First-principles data

HSEsol predicts that ZnSc2Se4 in Fd-3m has a volume per atom of 23.2 Å3/atom.
DFT (r2SCAN) predicts that cubic Sc₃InO in Pm3̄m, #221 has a volume per atom of 17.4 Å3/atom.
DFT (r2SCAN) gives triclinic MnSn₃ in P1̄, #2 a volume per atom of 24.2 Å3/atom.
DFT (r2SCAN) predicts that kappa-phase Hf₉W₄Fe has a volume per atom of 19.7 Å3/atom.
DFT (r2SCAN) gives tetragonal CaHfPt₂ in P4/mmm, #123 a volume per atom of 19.9 Å3/atom.
r2SCAN+rVV10 predicts that orthorhombic Hg₂ZnS₃ in Cmc2₁, #36 has a volume per atom of 23.3 Å3/atom.
r2SCAN+rVV10 predicts that Ag2PbTe2S in Cmc21 has a volume per atom of 30.8 Å3/atom.
r2SCAN+rVV10 gives triclinic Ag₂HgSiTe₃Se in P1, #1 a volume per atom of 28.9 Å3/atom.
r2SCAN+rVV10 predicts that Magnéli phase V5O9 in P-1 has a volume per atom of 9.9 Å3/atom. Measurements on V5O9 (P-1) find a volume of 10.00 Å³/atom (diffraction).
hybrid DFT (HSE06) gives monoclinic KSmPdO₃ in C2/m, #12 a volume per atom of 15.3 Å3/atom. Experimentally, it has a volume of 15.23 Å³/atom (294 K, diffraction).
DFT (r2SCAN) gives orthorhombic germanium difluoride in P2₁2₁2₁, #19 a volume per atom of 16.3 Å3/atom. When it is measured, the volume is 16.73 Å³/atom (diffraction).
r2SCAN+rVV10 predicts that cubic RbNaTa₂O₆ in Fm3̄m, #225 has a volume per atom of 12.6 Å3/atom.
DFT (r2SCAN) predicts that Sc2Pt3Si2 in Pbam has a volume per atom of 16.0 Å3/atom. Experiment gives Sc2Pt3Si2 (Pbam) a volume of 15.87 Å³/atom (298 K, diffraction).
r2SCAN+rVV10 gives LaBi2O4Cl in P4/mmm a volume per atom of 17.6 Å3/atom.
r2SCAN+rVV10 gives orthorhombic silver(I) selenide in Pnma, #62 a volume per atom of 20.0 Å3/atom. In the lab, Ag2Se (P212121) shows a volume of 19.80 Å³/atom (diffraction).
hybrid DFT (HSE06) predicts that orthorhombic Mn₂VO₅ in Pnma, #62 has a volume per atom of 12.2 Å3/atom.
r2SCAN+rVV10 gives triclinic Na₅P₃O₁₀·6H₂O in P1̄, #2 a volume per atom of 10.2 Å3/atom.
DFT (r2SCAN) gives orthorhombic Cu₃TaTe₂Se₂ in Cmm2, #35 a volume per atom of 24.6 Å3/atom.
DFT (r2SCAN) predicts that triclinic CoGa₂Al₆ in P1̄, #2 has a volume per atom of 16.1 Å3/atom.
DFT (r2SCAN) gives cubic V₃Zn₂N in P4₁32, #213 a volume per atom of 11.6 Å3/atom.
r2SCAN+U gives Ruddlesden–Popper Sr3Ti2O7 in I4/mmm a volume per atom of 12.9 Å3/atom. When it is measured, the volume is 12.92 Å³/atom (diffraction).
hybrid DFT (HSE06) gives tetragonal K₂HgSnTe₄ in I4̄2m, #121 a volume per atom of 35.5 Å3/atom.
DFT (r2SCAN) predicts that Ca4Al2Si2O11 in Cc has a volume per atom of 10.8 Å3/atom.
DFT (r2SCAN) predicts that monoclinic VBO₄ in P2₁, #4 (spin polarisation off) has a volume per atom of 14.0 Å3/atom.